Task: estimate the VASP (RPBE) result for Pt/Ir/Ru(0001) at −1.5% strain, 25 °C, 10 Pa (remark: counted from water less hydrogen).
Answer: ΔE(O*) 2.11 eV

Q: What does r2SCAN+rVV10 give for the (001) surface of RbSiHS [P21/m]?
A: The valence band maximum below the vacuum level is 3.66 eV.

Q: What does r2SCAN+rVV10 give for SrGeTeO₆ [P312]?
A: The formation enthalpy is -2.03 eV/atom.

Q: What does our DFT code (PBE) give for the NbC/(AlN)_11/GaN structure at ε = −2.4% with In in atomic plane 3 of the channel (remark: planes in order from the GaN)?
A: The sheet carrier concentration is 20.0 10¹²/cm², the mean height of the potential barrier is 2.13 eV, the minimum rumpling of a nitride plane is 0.61 Å, the depth of the 2DEG in the channel is 5.98 Å and the subband energy separation is 1.16 eV.

Q: What does learned potential, on a structure that it relaxed and DFT didn't give for the (0001) facet of TiCu₂P₂ [P3̄m1]?
A: The E_ads(H) (MLIP relaxation and energy) is 0.49 eV, the energy of adsorption of OH from a machine-learning force field (MLFF) at the MLFF-relaxed geometry is 0.79 eV and the hydrogen adsorption energy minus OH adsorption energy, relaxed and evaluated with a machine-learning interatomic potential is -0.30 eV.

Task: estimate the r²SCAN result for Na2O [Fm-3m].
Answer: bulk modulus B_0 53 GPa
In experiments on it, the bulk modulus is 55.6 GPa (synchrotron powder X-ray diffraction in a diamond anvil cell).

Q: What does our DFT code (PBEsol) give for HfO2: monoclinic HfO2 with 1 O and 4 H added, in charge state +2, structure b46388?
A: The relative energy (starting structure = 0) is -0.26 eV.

Q: What does r2SCAN+rVV10 give for the (101̄2) facet of BaAuAs [P6₃/mmc]?
A: The surface energy σ is 0.77 J/m^2.

Q: What does r2SCAN+U give for CrV₂O₇ [C2]?
A: The volumetric mass density is 3.47 g/cc.

Q: What does r²SCAN give for KBa₄B₃N₆ [Im3̄m]?
A: The V/N is 18.6 Å3/atom.

Q: What does r2SCAN+rVV10 give for AcPd₂Pb [Pmma]?
A: The formation enthalpy is -0.76 eV/atom.

Q: What does r²SCAN give for strontium trisulfide [P4̄2₁m]?
A: The formation enthalpy is -1.19 eV/atom.

Task: estimate the r2SCAN+U ΔSCF, scaled to measurement result for LiSrBr₃ [Pnma].
Answer: estimated lowest Eu²⁺ 4f→5d absorption energy 3.16 eV

Q: What does optB86b-vdW give for TaTeSe [R3m]?
A: The volumetric mass density is 8.78 g/cc, the energy relative to competing phases is 32 meV atom⁻¹ and the DOS(E_F) is 0.98 per eV per atom.

Task: estimate the DFT code (PBEsol+U) result for a hole carrier in MgO with applied lattice strains of −0.1% and +1%.
Answer: polaron stabilization energy 0.285 eV and energy barrier for hopping 0.394 eV

Task: estimate the DFT code (r2SCAN, Freysoldt) result for four-coordinate vacancy with Ti and Mg neighbors in Y₂O₃ (Δμ(O) = −2 eV).
Answer: trap depth E_t for the first electron 1.83 eV, effective correlation energy U 0.509 eV and binding energy E_bind 1.77 eV

Task: estimate the r²SCAN result for MoRuP [Pnma].
Answer: net magnetization 0.00 μB/atom

Q: What does PET-MAD, by classical dynamics give for Na₂ZnO₂ [Pbcn] (element: Na, temperature: 600, vacancies: 2) (remark: perhaps an upper limit)?
A: The log10 of the Na tracer diffusion coefficient (or its upper bound) at 600 K with 2% Na vacancies, from MD with a universal interatomic potential is -5.64 cm²/s.

Task: estimate the r²SCAN result for the point defect Hᵢ in Li₂PdSi₃ [P6₃/mmc].
Answer: binding energy of a single interstitial H atom -0.97 eV, volume change on inserting one H atom 4.9 Å3 and ΔM_tot of the cell on adding one H atom 0.00 Bohr magnetons

Task: estimate the PBEsol barriers and modes in the five-frequency model result for Au in the Cu matrix at −1.5 GPa and a temperature of 620 °C (remark: positive pressure is hydrostatic tension).
Answer: log10 of the solute diffusion coefficient in cm²/s -13.83

Q: What does r²SCAN give for copper silver sulfide [Cmcm]?
A: The bulk modulus B_0 is 51 GPa.

Task: estimate the PBE result for CsCeRh₅As₂ [P4/mmm].
Answer: V/N 21.3 Å3/atom

Task: estimate the DFT code (PBE-D4) result for [Zn(pz)2(TiF₆)] (pz = pyrazine) with an applied strain of +2%.
Answer: largest free sphere diameter D_f 3.67 Å, BE of CO₂ 49.0 kJ mol⁻¹, BE of C₂H₂ 52.2 kJ mol⁻¹ and magnitude of the Xe adsorption energy 34.6 kJ mol⁻¹

Q: What does PBE give for the (110) facet of Ir₂Si [Fm3̄m]?
A: The vacuum work function is 5.03 eV.